Simulation summary

crystal	symmetry	system	experiment	theory	cell volume per atom [Å³/atom]
CSi2Sn	#42	-	-	rev-vdW-DF2	19.1
breithauptite (NiSb)	-	+1.5% uniaxial strain parallel to [0001]	unstrained NiSb (P63/mmc): volume = 17.28 Å³/atom (diffraction)	SevenNet-l3i5 (machine-learned potential)	17.6